{"compound": "Ba1 K2 Mn1 O8 V2", "space_group": "P-3m1", "method": "LDA+U", "maximum site-projected spin moment [Bohr magnetons]": 4.566}
{"compound": "N16 Nb1 O8 Si15", "space_group": "P1", "method": "BEEF-vdW", "maximum site-projected spin moment [Bohr magnetons]": 0.727}
{"compound": "NiC2N2S2", "space_group": "C2/m", "method": "LDA+U", "maximum site-projected spin moment [Bohr magnetons]": 1.437, "experiment": "ordered moment 1.75 μB (for Ni, 1.5 K, neutron powder diffraction)"}
{"compound": "B1 neodymium monophosphide (001) surface", "system": "8.7 Å film", "method": "PBEsol", "maximum site-projected spin moment [Bohr magnetons]": 3.069}
{"compound": "Gd1 Li1 O2", "space_group": "Pnma", "method": "PBEsol+SOC", "maximum site-projected spin moment [Bohr magnetons]": 6.732, "highest atom-resolved orbital moment mL in absolute value [Bohr magnetons]": 0.016}
{"compound": "Al2 Mn1 V1 (110) surface", "space_group": "F-43m", "system": "8.3 Å film", "method": "r²SCAN", "remark": "doubtful", "maximum site-projected spin moment [Bohr magnetons]": 3.383}
{"compound": "CsUCuS3", "space_group": "Cmcm", "method": "HISS", "maximum site-projected spin moment [Bohr magnetons]": 1.871}
{"compound": "Ca1 F5 Mn1", "space_group": "C2/c", "method": "PBEsol+U", "remark": "not the ground state", "maximum site-projected spin moment [Bohr magnetons]": 3.818}
{"compound": "calcium nitride bromide", "space_group": "R-3m", "system": "neutral Ca vacancy (V_Ca), 28-atom cell", "method": "r²SCAN", "remark": "doubtful", "maximum site-projected spin moment [Bohr magnetons]": 0.418}
{"compound": "Al3 Cr1 O8 Zn2", "space_group": "R-3m", "method": "BLYP", "maximum site-projected spin moment [Bohr magnetons]": 2.693}
{"compound": "Ca2 F8 Rh1 (001) surface", "space_group": "C2/m", "system": "8.5 Å film", "method": "HSE06", "maximum site-projected spin moment [Bohr magnetons]": 0.666}
{"compound": "Al1 In2 N3", "space_group": "Cm", "system": "neutral In vacancy (V_In) (site 2 of 4), 36-atom cell", "method": "r²SCAN", "remark": "doubtful", "maximum site-projected spin moment [Bohr magnetons]": 0.536}
{"compound": "Ca2MnWO6", "space_group": "P21/c", "method": "r²SCAN", "remark": "not the ground state", "maximum site-projected spin moment [Bohr magnetons]": 4.285, "experiment": "ordered moment 4.91 μB (for Mn, 1.9 K, neutron powder diffraction)"}
{"compound": "Cr1 La2 O6 Zn1", "space_group": "R-3", "method": "mBJ", "maximum site-projected spin moment [Bohr magnetons]": 1.875}
{"compound": "CaCrF5", "space_group": "C2/m", "method": "r²SCAN", "maximum site-projected spin moment [Bohr magnetons]": 2.833}
{"compound": "Ba1 Co2 F6", "space_group": "P-31m", "method": "HSE06", "maximum site-projected spin moment [Bohr magnetons]": 2.742}
{"compound": "Co3 Fe4 (0001) surface", "space_group": "R-3m", "system": "17.0 Å film", "method": "r²SCAN", "maximum site-projected spin moment [Bohr magnetons]": 3.266}
{"compound": "gadolinium nickelate", "space_group": "R-3c", "system": "Sr at the Gd position (Sr_Gd), 1 in 8", "method": "r²SCAN", "maximum site-projected spin moment [Bohr magnetons]": 6.759}
{"compound": "Mn2 O7 Ta2 (010) surface", "space_group": "C2/m", "system": "8.9 Å film", "method": "r2SCAN+rVV10", "remark": "not the ground state", "maximum site-projected spin moment [Bohr magnetons]": 4.327}
{"compound": "hexagonal gadolinium(III) oxide", "space_group": "P-3m1", "system": "Nb at the Gd position (Nb_Gd), 1 in 12", "method": "r²SCAN", "maximum site-projected spin moment [Bohr magnetons]": 6.850}
{"compound": "NpCu2Ge2", "space_group": "I4/mmm", "system": "Ni substituting for Cu, 1 in 10", "method": "PBEsol", "maximum site-projected spin moment [Bohr magnetons]": 3.541}
{"compound": "Ca5 S6 Sr1", "space_group": "C2/m", "system": "As at the S position (As_S) (site 2 of 2), 1 in 24", "method": "r²SCAN", "remark": "doubtful: two programs disagree under PBEsol", "maximum site-projected spin moment [Bohr magnetons]": 0.559}
{"compound": "Al10 Ga14 N25 Pb1", "space_group": "P1", "method": "r2SCAN+rVV10", "maximum site-projected spin moment [Bohr magnetons]": 0.191}
{"compound": "delafossite PdCoO2", "space_group": "R-3m", "system": "Ru substituting for Pd, 1 in 7", "method": "TM", "remark": "doubtful: differences from other cells or methods may come from unequal k-meshes, smearings or other settings", "maximum site-projected spin moment [Bohr magnetons]": 1.163}